Simulation summary

| formula | symmetry | system | functional | remark | result | experiment |
|---|---|---|---|---|---|---|
| rhombohedral O₆STe | R3̄, #148 | P = 4.5 GPa | PET-MAD-S 1.6 (machine-learned potential) | - | volume 9.2 Å³/atom | - |
| tetragonal Ba₂O₆SnTi | P4/mmm, #123 | - | PBEsol | - | volume 13.3 Å³/atom | - |
| orthorhombic GaIn₂Te₃ | Immm, #71 | - | r²SCAN | - | volume 28.7 Å³/atom | - |
| Pb3HfTi2O9 | Cm | - | PBE0 | - | calculated band gap 4.11 eV | - |
| trigonal AlNi₂ | P3̄m1, #164 | uniaxially strained by +1.5% along [112̄0] | r²SCAN | - | lattice constant a 3.954 Å; lattice constant c 4.909 Å; density 7.119 g/cm³; mean distance to the nearest neighbour 2.402 Å; shortest distance from Ni to its first shell of neighbours 2.375 Å; longest distance from Ni to its first shell of neighbours 2.978 Å | - |
| TiVSiGe | Pm | -0.8% biaxial strain in the (010) plane | PBEsol | - | longest distance from Ge to its first shell of neighbours 2.912 Å; strain normal to the (010) plane 0.922 % | - |
| trigonal GeS₇Sb₃Sc | P3m1, #156 | uniaxially strained by -3% along [0001] | LDA | - | energy relative to the unstrained cell 3.053 meV/atom; uniaxial stress, positive in tension -1.581 GPa | - |
| CuHgSBr | Pmma | +3% biaxial strain in the (100) plane | PBE | - | energy relative to the unstrained cell 5.231 meV/atom; mean in-plane stress, positive in tension 1.116 GPa | - |
| tetragonal F₄Ge | I4/mmm, #139 | - | PBE+D3(BJ) | without LO-TO splitting | top optical phonon 761 cm-1 | - |
| hexagonal Hg₂Th | P6₃/mmc, #194 | -1.2% (101̄0) biaxial strain | optB88-vdW | - | density of states within about 0.2 eV of the Fermi level 0.475 states/eV per atom | - |
| Hg5S2Se2Te | Imm2 | - | PET-OMat-S (machine-learned potential) | - | volume 30.4 Å³/atom | - |
| GaInO3 | C2/m | - | vdW-DF-cx | - | volume 11.8 Å³/atom | GaInO3 (P63/mmc): volume = 11.42 Å³/atom (diffraction) |